Computed values

compound	symmetry	system	method	remark	calculated band gap [eV]	measured
AlHgAgTe₃	No. 8	-	hybrid DFT (HSE06)	-	0.91	-
PbLaNaSeTe2	Cmcm	-	hybrid DFT (HSE06)	-	1.64	-
ZnV2O6	Amm2	-	DFT-PBEsol	-	1.51	ZnV2O6 (C2/m): band gap = 2.09 eV (powder, diffuse reflectance)
TiNb5Al2C4	P3m1	-	DFT (r2SCAN)	-	0.00	-
zinc-blende HgSe	F-43m	-1% biaxial strain in the (110) plane	TPSSh	-	0.21	unstrained HgSe (F-43m): band gap = 0.0 eV (zero-gap material)
AlAu	No. 62	-	HISS	doubtful: it relaxed to a cell whose proportions differ from the given one's by over 8%	0.00	AlAu (phase not stated): band gap = 0 eV (metallic, no gap)
In4GaAlP2As4	P1	-	rSCAN	-	0.82	-
Ag2P2O7	C2/m	-	hybrid DFT (HSE06)	-	0.53	-
Tl₂MgO₂	No. 166	-	HSE06+D3(BJ)	-	1.20	-
L12 Pt₃Mn	No. 221	+1.6% (110) biaxial strain, out-of-plane dimension fixed	DFT-PBEsol	-	0.00	-
AlKS₂	No. 15	-	DFT (r2SCAN)	-	4.06	-
Mn₃Al₂Hf	No. 123	-	hybrid DFT (HSE06)	-	0.00	-
AgMn2InTe4	I-42m	-	MS0	-	1.41	-
ordered Mg₀.₄Zn₀.₂Cd₀.₄S₀.₄Te₀.₆	No. 8	-	DFT (LDA)	-	0.62	-
YIn2AlN4	Pm	on the lattice of YGa2AlN4	DFT (r2SCAN)	-	1.53	-
Co₂LuLaSi₂	No. 74	-1.2% strain applied along the [100] axis	hybrid DFT (HSE06)	doubtful	0.21	-
PbSH2	Cm	-	hybrid DFT (HSE06)	-	2.33	-
HfSiO4	I41/amd	-	hybrid DFT (HSE06)	-	7.23	HfSiO4 (amorphous): band gap = 6.0 eV
Ca4CuZn	P4/mmm	-	HSEsol	-	0.00	-
AlScPAs	No. 9	-	r²SCAN50	-	4.19	-
Si₇C	No. 25	-1.6% strain applied along the [100] axis	vdW-DF2	doubtful: so small a gap may close between the k-points	0.06	-
ordered AlP₀.₅As₀.₅	No. 156	+2.4% isotropic strain within the (0001) plane	r²SCANh	-	2.49	-
AlCdAsSe	No. 160	-	hybrid DFT (HSE06)	-	1.96	-
NiNb₂	No. 69	-	hybrid DFT (HSE06)	-	0.00	-
α-HfBaP₂O₈	-	-	QSGW	-	8.99	-
ZnTe	No. 186	pressurized to 1 GPa	evGW0@r²SCAN	-	2.65	ZnTe (F-43m) at ambient pressure: band gap = 2.26 eV (bulk)
cubic Rb₂SiF₆	-	-	DFT (LDA)	-	7.53	-
ordered In₀.₂₅Al₀.₇₅As₀.₂₅Sb₀.₇₅	No. 8	+2% isotropic strain within the (001) plane	TASK	-	1.28	-
Al₅GaPAs₅	No. 156	-	DD-r²SCANH	-	2.31	-
ordered In₀.₁₂₅Ga₀.₈₇₅Se₀.₇₅S₀.₂₅	No. 156	pressurized to 2 GPa	MS2	-	1.25	-
SrCaRh4Sn4	Cmmm	+1.5% uniaxial strain along [001]	PBEsol+DMFT	-	0.00	-
AgTiMg₄	No. 123	-	DFT-PBEsol	-	0.00	-